Crystal & Symmetry & System & Method & Remark & Result & measured \\
\hline
HfZrIr2Co2In2 & P-4m2 & -2.4% biaxial strain in the (001) plane & r²SCAN & - & net moment 0.26 μB per atom & - \\
CaAlCl$_6$ & Fm-3m & - & AM05 & - & density of states within about 0.2 eV of the Fermi level 1.053 states/eV per atom & - \\
IrNi$_7$ & Fm-3m & -1.5% uniaxial strain parallel to [001] & r²SCAN & - & net moment 0.73 μB per atom & - \\
Fe3Mn & P2/m & - & RPA@PBEsol & doubtful: it includes the strain energy of another functional's geometry & energy of formation 0.05 eV per atom & - \\
Co$_2$Ru$_4$Ni$_6$Cu$_3$ & C2/m & -2.25% [010] uniaxial strain, lateral dimensions fixed & HSE06 & doubtful: the run may have ended in a false, metastable or unconverged electronic or spin state & density of states within about 0.4 eV of the Fermi level 0.398 states/eV per atom; spin polarisation near the Fermi level -0.77 %; largest spin moment on one atom 2.185 μB; energy relative to the unstrained cell 6.686 meV/atom & - \\
FeNi$_2$Ga & P4/mmm & - & GGA-PBEsol & - & lattice constant a 3.572 Å; lattice constant c 3.539 Å; density 8.935 g/cm³; mean distance to the nearest neighbour 2.514 Å; shortest distance from Ga to its first shell of neighbours 2.514 Å; longest distance from Ga to its first shell of neighbours 2.526 Å & - \\
Li$_2$SnF$_6$ & P321 & +2% equibiaxial strain in (10-10), other strain components zero & evGW0@r2SCAN & - & theoretical band gap 10.68 eV & - \\
Hf3W2C2N3 & R3m & - & MS-B86bl & doubtful: it includes the strain energy of another functional's geometry & energy of formation -0.72 eV per atom & - \\
Zn$_5$In$_2$S$_8$ & I-4m2 & +0.8% uniaxial strain parallel to [110] & r²SCAN & - & volume 21.6 Å³ per atom & - \\
Rb2MgMnF6 & P4/mmm & +1.5% biaxial strain in the (001) plane, other dimensions held & HSE06+BSE & not the ground state & binding energy of the lowest direct exciton 2.062 eV; refractive index at 589 nm with excitons 1.466 & - \\
Al3Sb2Se & Immm & - & GGA-PBEsol & - & lowest optical phonon at the zone centre (negative if imaginary) -78.90 cm⁻¹ & - \\
ZrW$_2$MoC$_4$ & C2/m & - & GGA-PBEsol & - & volume 10.8 Å³ per atom & - \\
Zr8NiRuGa2 & P422 & - & HSE06 & - & volume 19.8 Å³ per atom & - \\
Bi$_2$WO$_6$ & C2/m & -3% (100) biaxial strain & PET-OMAD-S (machine-learned potential) & - & volume 13.3 Å³ per atom & unstrained Bi2WO6 (C2/m): volume = 14.40 Å³/atom (diffraction) \\
Cs$_2$HfBr$_5$I & I4mm & +1% (110) biaxial strain & vdW-DF-C09 & - & theoretical band gap 2.69 eV & - \\
Nb$_3$VCr$_2$Co$_2$ & Cmcm & - & r2SCAN+rVV10 & - & density of states within about 0.4 eV of the Fermi level 0.873 states/eV per atom; energy relative to the I4mm order -15.69 meV/atom & - \\
MgZn$_5$S$_4$Se$_2$ & P3m1 & at 3 gigapascals & DD-r2SCANH & - & theoretical smallest direct gap 3.367 eV & - \\
β-Be$_3$N$_2$ & - & +1.5% (0001) biaxial strain & HSE06 & - & theoretical band gap 4.72 eV & Be3N2 (Ia-3): band gap = 3.8 eV (film, ellipsometry) \\
MnFeCoNi & I-4m2 & - & MEAM (force field) & - & volume 11.5 Å³ per atom & - \\
RbK2Cu3Sb2 & R-3m & - & GGA-PBEsol & - & elastic constant C13 14.72 GPa; elastic constant C33 39.46 GPa; elastic constant C44 16.44 GPa; Poisson's ratio (Hill average) 0.270; longitudinal speed of sound in a polycrystal 2.936 km/s; transverse speed of sound in a polycrystal 1.649 km/s & - \\
Mg5PbSSe5 & R3 & - & PET-OMAD-S (machine-learned potential) & - & elastic constant C44 13.02 GPa; Poisson's ratio (Hill average) 0.381; longitudinal speed of sound in a polycrystal 3.739 km/s; transverse speed of sound in a polycrystal 1.639 km/s; elastic Debye temperature 183.4 K & - \\
Zr8W & I4/mmm & -1% biaxial strain in the (001) plane & r²SCAN & - & volume 22.1 Å³ per atom & - \\
Li$_7$NbO$_6$ & R3 & +2% (11-20) biaxial strain & r²SCAN & - & volume 9.3 Å³ per atom & - \\
Sc$_4$CoNi$_3$Ga$_8$ & Cm & - & r²SCAN & - & mean distance from the Sc site to its first shell of neighbours 3.010 Å & - \\